Simulation summary

Q: What does DFT-r2SCAN give for BiNbO4 in C2221?
A: The volume is 18.0 Å³/atom.
In the lab, BiNbO4 (P-1) shows a volume of 13.55 Å³/atom (diffraction).